First-principles data

A sheet of MoSeTe (-0.75% uniaxial strain in its plane, at right angles to a shortest lattice vector) was studied in HSE06@PBE (remark: doubtful), where its E_vac − E_VBM equals 5.55 eV.

Within MACE-MPA-0 (machine-learned potential), K₃Rb₃Bi₂ (P6̄m2) is found to have a bulk modulus of 10 GPa.

W₂SSe₂Te (P3m1) (P3m1 configuration, 13% heteroatomic pairs) was studied in SevenNet-l3i5+D3(BJ) (machine-learned potential) (remark: doubtful: a label or description may not fit the structure that was computed), where its energy relative to the P3m1 ordering with 22% unlike pairs equals 4.858 meV/atom.

IrCo₂ (I4/mcm) was studied in GGA-PBEsol (remark: doubtful), where its density of states N(E) averaged over approximately EF ± 0.2 eV equals 1.445 states/eV per atom.

InGa₂N₃ (Cm) ((100) in-plane biaxial strain of +2%) was studied in HSE06@PBE, where its theoretical band gap equals 1.41 eV.

Within GGA-PBE, VMo₃P₄ (Pmm2) (uniaxial [001] strain of +1%) is found to have a maximum distance from P to its first-shell neighbors of 2.487 Å and a ⟨ε⊥⟩ of -0.239 %.

As measured, GaP0.5As0.5 (alloy, F-43m) has a smallest direct gap of 2.04 eV (polycrystal, 1e+17 carriers per cm³, 300 K, electroreflectance). Within HSE06@PBE, Ga₂PAs (P3m1) (under 1.5 GPa) is found to have a theoretical direct gap Eg,dir of 1.683 eV.

Experimentally, SrTiO3 (Pm-3m) has a volume of 11.91 Å³/atom (diffraction). Within GGA-PBE, cubic strontium titanate is found to have a V/N of 12.3 Å^3/atom.

When SnS2 (P-3m1) is measured, the static permittivity is 6.2 (along c). 2H-SnS2 (P-3m1) was studied in PBE+D3(BJ), where its low-frequency dielectric constant equals 15.4.

Within SevenNet-l3i5 (machine-learned potential), SnZnSeTe (P3m1) is found to have a C11 of 48.71 GPa, a C12 of 21.97 GPa, a C13 of 14.71 GPa, a C33 of 46.35 GPa and a C44 of -1.10 GPa.

bcc nickel (under 10 GPa) was studied in GGA-PBEsol, where its density of states N(E) averaged over approximately EF ± 0.2 eV equals 1.739 states/eV per atom and its average electron speed at the Fermi level equals 3.040 10⁵ m/s.

Within DFT-LDA, SnSiAs₂ (P3m1) is found to have a V/N of 24.8 Å^3/atom.

Cu₂ScAlO₄ (P3̄m1) was studied in GGA-PBE, where its lowest zone-center optical phonon frequency (negative if imaginary) equals 56.80 cm-1, its direction-averaged optical dielectric constant equals 5.713, its orientationally averaged refractive index in the long-wavelength limit equals 2.390 and its birefringence (ne − no) equals -0.221.

Within PW91, Ti₂Pt₂GeSi (R3m) ((0001) in-plane biaxial strain of +1.6%) is found to have a conduction-band effective mass of 0.58 m_0.

NaAu₂Ag₂P₄ (P3̄m1) was studied in PET-OMat-S (machine-learned potential), where its ΔEf equals 0.00 eV per atom.

TiWAl (P6̄m2) was studied in GGA-PBEsol, where its D(EF) equals 0.454 states/eV per atom and its average electron speed at the Fermi level equals 5.028 10⁵ m/s.